rock-salt SnTe (space group Fm-3m, #225)
functional: DFT (r2SCAN)
bulk modulus: 44 GPa
observed: bulk modulus 37.8 GPa (isotropic average of measured elastic constants)

perovskite KTaO<sub>3</sub>
functional: BEEF-vdW
formation energy: -2.68 eV per atom
observed: formation enthalpy -1408 kJ/mol (perovskite, powder, calorimetry)

GdMnO3 (space group Pnma)
functional: PBE+U
formation energy: -2.89 eV per atom

body-centered cubic Li
functional: SCAN
lattice constant a: 3.469 Å
observed: a = 3.509 Å (bcc, 293 K)

monoclinic Tl<sub>2</sub>SnS<sub>3</sub> (space group C2/m, #12)
functional: B3LYP
volume: 32.4 Å³ per atom
observed: volume 27.15 Å³/atom (diffraction)

orthorhombic Cr<sub>3</sub>B<sub>4</sub> (space group Immm, #71)
functional: BLYP
lattice constant a: 2.955 Å
lattice constant b: 2.977 Å
lattice constant c: 13.101 Å
observed: a = 2.949, b = 2.992 Å (powder, X-ray diffraction, on the paper's own axes)

orthorhombic LaGaO3 (space group Pnma)
functional: vdW-DF2
lattice constant a: 5.713 Å
lattice constant b: 8.038 Å
lattice constant c: 5.668 Å
observed: a = 5.492 Å (295 K, diffraction, on the paper's own axes)

AlB2-type MnB2 (space group P6/mmm)
functional: r2SCAN+D3
volume: 7.8 Å³ per atom
observed: volume 7.93 Å³/atom (diffraction)

orthorhombic CsYZnSe<sub>3</sub> (space group Cmcm, #63), lattice parameters and atomic positions from r2SCAN+rVV10
functional: DD-r2SCANH with spin-orbit coupling
calculated band gap: 3.62 eV
observed: band gap 2.29 eV (orthorhombic, single crystal, (001) face)

CrB-type ZrPt
functional: LAK
formation energy: -1.20 eV per atom
observed: formation enthalpy -190 kJ/mol, or -0.99 eV/atom

trirutile CoSb<sub>2</sub>O<sub>6</sub>
functional: r2SCAN0
lattice constant a: 4.634 Å
lattice constant c: 9.231 Å
observed: a = 4.649, c = 9.276 Å (trirutile)

CrB-type ScSi
functional: r2SCANh
formation energy: -0.87 eV per atom

W (space group Im-3m)
functional: revTPSS
lattice constant a: 3.151 Å
observed: a = 3.16 Å (bcc, 298 K)

B2 LuIr (space group Pm-3m, #221)
functional: r2SCANh
net magnetic moment: 0.06 μB per atom

cubic Li<sub>2</sub>ZnGe (space group F-43m, #216)
functional: r2SCAN+rVV10
cohesive energy: 2.60 eV per atom

orthorhombic Cs<sub>2</sub>Sb (space group Pnma, #62)
functional: MS2
volume: 49.3 Å³ per atom
observed: volume 46.27 Å³/atom (diffraction)

cubic ScAu (space group Pm-3m, #221)
functional: HSEsol
lattice constant a: 3.361 Å
observed: a = 3.369 Å (experimental lattice constant quoted from earlier work)

rock-salt MnO (space group Fm-3m, #225)
functional: BEEF-vdW
lattice constant a: 4.484 Å
observed: a = 4.435 Å (face-centred cubic)

fcc Ca (space group Fm-3m)
functional: DFT (PBEsol)
longitudinal speed of sound: 4.12 km/s
transverse speed of sound: 2.18 km/s
Debye temperature: 206 K
observed: longitudinal speed of sound 4180 m/s (α (Cu type, fcc)), transverse speed of sound 2210 m/s (fcc (A1), 348 K), Debye temperature 219 K

α-Al
functional: PBEsol, at 300 K with vibrations, on the crystal relaxed again in that
volume: 16.5 Å³ per atom
observed: volume 16.41 Å³/atom (diffraction)

cubic MgCu<sub>2</sub> (space group Fd-3m, #227)
functional: r2SCAN+D3
lattice constant a: 6.900 Å
observed: a = 7.05 Å (cubic Laves, MgCu2 type)

orthorhombic CsLiSO<sub>4</sub> (space group Pnma, #62)
functional: MS2
formation energy: -1.95 eV per atom

C16 Zr<sub>2</sub>Ni (space group I4/mcm, #140)
functional: vdW-DF3-opt2
isotropic shear modulus: 22.1 GPa
isotropic Young's modulus: 62.7 GPa
isotropic Poisson's ratio: 0.418
elastic constant C11: 172 GPa
elastic constant C12: 130 GPa
elastic constant C13: 94.1 GPa
observed: C11 159 GPa (CuAl2 (C16) type), C12 128.2 GPa (single crystal, 293 K), C13 85.7 GPa (single crystal, 293 K); Zr2Ni (I4/mcm): Young's modulus 76.82 GPa (polycrystal, film, nanoindentation)

spinel CdCr<sub>2</sub>O<sub>4</sub>
functional: PBEsol+U, on the crystal relaxed again in that
remark: the highest polar mode's
TO phonon at Γ: 589 cm⁻¹

Ba3Gd2P4S16 (space group Pbcn), on the r2SCAN structure
functional: HLE17
calculated least direct gap: 0.66 eV

rhombohedral AgBiP<sub>2</sub>Se<sub>6</sub> (space group R-3, #148)
functional: PBE+D3
calculated band gap: 1.20 eV
observed: band gap 1.44 eV (single crystal, optical transmission)

monoclinic Rb<sub>3</sub>Nb<sub>2</sub>AsSe<sub>11</sub> (space group Cc, #9)
functional: DFT (PBEsol)
volume: 28.7 Å³ per atom
observed: volume 29.12 Å³/atom (diffraction)

delta-TaN (space group Fm-3m)
functional: PET-OMat (a learned potential that was trained on PBE), at its own relaxed structure and not DFT's
formation energy: -0.83 eV per atom
observed: TaN (phase not stated): formation enthalpy -58.2 kcal/mol (298 K)

orthorhombic Cs<sub>2</sub>AgF<sub>4</sub> (space group Cmce, #64)
functional: BEEF-vdW
formation energy: -2.24 eV per atom

USi2 (space group I41/amd)
functional: DFT (r2SCAN)
volume: 18.5 Å³ per atom
observed: volume 18.14 Å³/atom (diffraction)

K2PdSe10 (space group Pbam), on the r2SCAN+rVV10 structure
functional: G0W0@r2SCAN
calculated least direct gap: 1.77 eV

tetragonal GdAg<sub>2</sub> (space group I4/mmm, #139)
functional: r2SCAN+D4
remark: in its own antiferromagnetic order
net magnetic moment: 0.00 μB per atom